Computed values

We ran DFT-LDA on hexagonal ZrNbAlC [P-6m2, hexagonal] and found that its average volume per atom is 15 A^3/atom.
When tetragonal NaBiS2 [I4_1/amd, tetragonal] is calculated with r2SCAN meta-GGA (remark: doubtful), the average ε∞ is 9.463 and the long-wavelength index of refraction (isotropic average) is 3.076.
When tetragonal Y4RuCo [I422, tetragonal] is calculated with DFT (PBEsol), the density of states N(E) averaged over approximately EF ± 0.4 eV is 1.048 states/eV per atom.
We ran DFT (PBEsol) on orthorhombic Ti8Pb3Ge [Imm2, orthorhombic] and found that its average volume per atom is 18 A^3/atom.
When monoclinic Fe2Pt2Al [C2/m, monoclinic] is calculated with DFT (PBEsol), the density of states N(E) averaged over approximately EF ± 0.4 eV is 0.770 states/eV per atom, the electron spin polarization in an energy window around EF is -43.30 % and the largest on-site spin moment is 2.646 μB.
When tetragonal Ca2CuSnN [P4/mmm, tetragonal] is calculated with r2SCAN meta-GGA, the average volume per atom is 20 A^3/atom.
When orthorhombic NiZnGa [Amm2, orthorhombic] is calculated with PET-OMat-S (machine-learned potential) (remark: without LO-TO splitting), the highest-frequency Γ mode without LO–TO splitting is 281 cm-1.
We ran HSE06 hybrid DFT on Cu3Au-type VIr3 and found that its average volume per atom is 14 A^3/atom. In the lab, VIr3 (Pm-3m) shows a volume of 13.85 Å³/atom (diffraction).
We ran vdW-DF-cx on tetragonal MgNi2Ga [P4/mmm, tetragonal] and found that its minimum optical phonon frequency ω_min at the Γ point (imaginary modes negative) is 127.2 cm-1.
When cubic Mg2NiAg [Fm-3m, cubic] is calculated with BEEF-vdW, the bulk elastic modulus is 71 GPa.
When SnSc4Se7 [P-3m1] is calculated with rVV10, the average volume per atom is 25 A^3/atom.
When tetragonal SrSiN2 [I-42d, tetragonal] is calculated with r2SCAN+rVV10, the average electron effective mass is 1.06 m_0.
We ran HSE06 hybrid DFT on cubic Pb2AlTaO6 [Fm-3m, cubic] (P = 6 GPa) and found that its minimum optical phonon frequency ω_min at the Γ point (imaginary modes negative) is 46.76 cm-1.
When rhombohedral Cd5S4Te [R3m, rhombohedral] is calculated with r2SCAN meta-GGA, the formation enthalpy is -0.7 eV per atom.
When tetragonal NbPd6Sb [P4/mmm, tetragonal] is calculated with DFT (PBEsol), the density of states N(E) averaged over approximately EF ± 0.2 eV is 0.621 states/eV per atom, the shear modulus (VRH average) is 70.46 GPa, the isotropic Young's modulus in the Voigt–Reuss–Hill (VRH) scheme is 188.6 GPa, the elastic modulus C11 is 277.5 GPa, the elastic modulus C12 is 134.9 GPa and the elastic modulus C13 is 162.4 GPa.
When B3 BeS is calculated with PBEsol on HSE06 bands + spin-orbit coupling, the electron mobility (directional average, 300 K) is 511.3 cm²/Vs, the electron mobility parallel to the applied stress at room temperature is 511.3 cm²/Vs, the average electron mobility perpendicular to the stress at room temperature is 511.3 cm²/Vs, the 300 K hole mobility μp, avg. over crystal directions is 138.1 cm²/Vs, the hole mobility along the stress direction at room temperature is 138.1 cm²/Vs and the μp (⊥ stress, avg., 300 K) is 138.1 cm²/Vs.